{"formula": "ordered Hf0.5Zr0.25Ti0.25Se2", "sg": "P2/m", "case": "substitutional vanadium impurity at the hafnium site, 1 out of 6", "xc": "HSE06+D3(BJ)", "remark": "doubtful: it includes the strain energy of another functional's geometry", "ΔE_sub [eV]": 2.2}
{"formula": "Sb2Zn(001)", "sg": "P21/c", "case": "12.9 Å thin film", "xc": "DFT (LDA)", "electron affinity (EA) [eV]": 4.4}
{"formula": "CaV2O4", "sg": "I41/amd", "xc": "r2SCAN+rVV10", "max. atomic spin moment ms [μB]": 1.601, "observed": "CaV2O4 (low-temperature monoclinic distorted CaFe2O4 type, P21/c): ordered moment = 1.3 μB (single crystal, for V, 4.2 K, zero-field 51V NMR)"}
{"formula": "AgNaO7Te2", "sg": "Imma", "xc": "DFT (r2SCAN)", "theoretical density [g/cc]": 5.990, "average nearest-neighbour interatomic distance [Å]": 1.981, "lattice parameter a [Å]": 7.230, "lattice constant b [Å]": 10.08, "c-axis lattice parameter [Å]": 7.581, "mean separation ⟨d⟩ between silver and its 2 closest neighbors [Å]": 2.475}
{"formula": "Cd6S5Se", "sg": "R3", "case": "Zn substituting for Cd (site 1 of 4), 1 in 12", "xc": "hybrid DFT (HSE06)", "remark": "doubtful: it includes the strain energy of another functional's geometry", "ΔE_sub [eV]": -0.3}
{"formula": "BiCaIO2", "sg": "I4mm", "case": "In_Ca, 1 out of 5", "xc": "hybrid DFT (HSE06)", "calculated width of the largest electronic gap close to EF [eV]": 1.603, "calculated HOMO-LUMO gap [eV]": 0.770, "total magnetization of the cell [μB]": 1, "max. atomic spin moment ms [μB]": 0.202}
{"formula": "CuLa2Mg4Pt", "sg": "Amm2", "case": "Mn_Cu, 1 out of 4", "xc": "DFT (PBEsol)", "remark": "doubtful", "ΔE_sub [eV]": 1.3}
{"formula": "Ca2MoO6Sc", "sg": "C2/m", "case": "Ta_Mo, 1 out of 4", "xc": "DFT (r2SCAN)", "electronic density of states near the Fermi level (within about 0.4 eV) [states/eV per atom]": 0.145, "spin polarization near EF [%]": 89.42, "total magnetization of the cell [μB]": 3, "max. atomic spin moment ms [μB]": 0.623}
{"formula": "ordered W0.25Mo0.75Ru(11-20)", "sg": "P-6m2", "case": "4.1 Å thin film", "xc": "DFT (PBEsol)", "vacuum work function [eV]": 4.2}
{"formula": "CGe2Si2", "sg": "Cm", "case": "neutral V_Ge (next to 1 C), 50-atom supercell", "xc": "DFT (r2SCAN)", "electronic density of states near the Fermi level (within about 0.4 eV) [states/eV per atom]": 0.144}
{"formula": "CaNi4Si6", "sg": "I-42m", "xc": "hybrid DFT (HSE06)", "electronic density of states near the Fermi level (within about 0.4 eV) [states/eV per atom]": 0.262}
{"formula": "BaAuCu", "sg": "P-6m2", "case": "Pt substituting for Au, 1 in 8", "xc": "DFT (r2SCAN)", "lattice parameter a [Å]": 4.532, "c-axis lattice parameter [Å]": 4.423, "average distance from the impurity site to the 3 nearest atoms [Å]": 2.546, "change in cell volume per atom [%]": -1.146}
{"formula": "zinc gallium oxide spinel", "case": "Co_Ga, 1 out of 8", "xc": "DFT (r2SCAN)", "ΔE_sub [eV]": 1.9}
{"formula": "HfPtRuSi2", "sg": "I-4m2", "xc": "r2SCAN+rVV10+SOC", "electronic density of states near the Fermi level (within about 0.2 eV) [states/eV per atom]": 0.336}
{"formula": "MgO4RhZn", "sg": "Imma", "case": "Ir_Rh, 1 out of 4", "xc": "r2SCAN+rVV10", "electronic density of states near the Fermi level (within about 0.4 eV) [states/eV per atom]": 0.332, "spin polarization near EF [%]": -62.73, "total magnetization of the cell [μB]": 3.996, "max. atomic spin moment ms [μB]": 0.842}
{"formula": "Se3V2(010)", "sg": "Cm", "case": "10.3 Å thin film", "xc": "DFT (r2SCAN)", "max. atomic spin moment ms [μB]": 2.203}
{"formula": "ferroelectric LiTaO3", "sg": "R3c", "case": "As substituting for Li, 1 in 8", "xc": "LAK", "remark": "doubtful: it includes the strain energy of another functional's geometry", "ΔE_sub [eV]": 6.8}
{"formula": "HgZnS2", "sg": "I-42d", "case": "Ga substituting for Zn, 1 in 8", "xc": "r2SCAN+rVV10", "calculated width of the largest electronic gap close to EF [eV]": 0.910, "calculated HOMO-LUMO gap [eV]": 0.000}
{"formula": "Ca2Ga4SiZn3", "sg": "C222", "case": "Hg_Ga (site 2 of 3), 1 out of 12", "xc": "OFR2", "remark": "doubtful: it includes the strain energy of another functional's geometry", "ΔE_sub [eV]": 0.4}
{"formula": "As2Fe3Ti2", "sg": "R3m", "case": "Y_Ti (13-fold site), with 7.14% yttrium", "xc": "hybrid DFT (HSE06)", "calculated width of the largest electronic gap close to EF [eV]": 1.565, "calculated HOMO-LUMO gap [eV]": 0.000}
{"formula": "Ra2ZnTeO6", "sg": "Fm-3m", "case": "neutral Ra vacancy, 30-atom cell", "xc": "DFT (r2SCAN)", "average outward breathing displacement of the defect's nearest neighbours [Å]": 0.026, "maximum host-atom displacement Δr_max [Å]": 0.174}
{"formula": "Hf5Te4", "sg": "I4/m", "case": "Sr_Hf (13-fold site), 1 out of 15", "xc": "vdW-DF-cx", "remark": "doubtful: it includes the strain energy of another functional's geometry", "ΔE_sub [eV]": 0.6}
{"formula": "Ru5CoAl6", "sg": "P4/mmm", "case": "neutral Ru vacancy (site 3 of 3), 24-atom cell, from the pure elements", "xc": "MS0", "remark": "doubtful: it includes the strain energy of another functional's geometry", "E_f [eV]": 1.7}
{"formula": "Zn5Pb3Si4", "sg": "P-43m", "xc": "DFT (PBEsol)", "remark": "doubtful: the cell and its end members may not have kept one structure", "enthalpy of mixing ΔH_mix from the Fm-3m end members Zn2Si and Pb2Si [meV/atom]": 144.5}
{"formula": "Ge2LuO8Ta", "sg": "I-4", "case": "neutral V_Ge (site 2 of 2), 24-atom supercell", "xc": "HSE12", "calculated width of the largest electronic gap close to EF [eV]": 3.085, "calculated HOMO-LUMO gap [eV]": 3.085, "total magnetization of the cell [μB]": 4, "max. atomic spin moment ms [μB]": 0.833}
{"formula": "ordered Mg0.25Zn0.75Se0.25Te0.75", "sg": "R3m", "case": "neutral Zn_Te (site 3 of 3), 32-atom cell, μi = μi(pure element)", "xc": "AM05", "remark": "doubtful: it includes the strain energy of another functional's geometry", "E_f [eV]": 3.9}
{"formula": "SSeZr", "sg": "P2/m", "case": "2D sheet, 4L", "xc": "optB86b-vdW", "electron affinity (EA) [eV]": 5.5}
{"formula": "TiPd5Cu2", "sg": "I4/mmm", "case": "(100) surface, 7.9 Å film", "xc": "hybrid DFT (HSE06)", "vacuum work function [eV]": 4.5}
{"formula": "Pt2Se10Sn2Ta", "sg": "P-3m1", "case": "neutral Sn_Pt, 45-atom cell, μi = μi(pure element)", "xc": "PET-OMat-S (machine-learned potential)", "remark": "doubtful: it includes the strain energy of another functional's geometry", "E_f [eV]": 0.3}
{"formula": "HfGa2-type Al2Ti", "case": "Ge_Al (next to 6 Al and 6 Ti), 1 out of 16", "xc": "hybrid DFT (HSE06)", "electronic density of states near the Fermi level (within about 0.4 eV) [states/eV per atom]": 0.347}
{"formula": "Ge4Si4Ti3W", "sg": "P2", "case": "Ta_Ti (next to 6 Ge, 4 Si, 2 Ti and 2 W), 1 out of 6", "xc": "DFT (r2SCAN)", "lattice parameter a [Å]": 6.040, "lattice constant b [Å]": 4.837, "c-axis lattice parameter [Å]": 6.052, "average distance from the impurity site to the 14 nearest atoms [Å]": 2.893, "change in cell volume per atom [%]": 0.414}
{"formula": "BaCaZnNSb", "sg": "P21/m", "xc": "hybrid DFT (HSE06)", "enthalpy of mixing ΔH_mix from the P21/m end members Ca2ZnNSb and Ba2ZnNSb [meV/atom]": -15.20}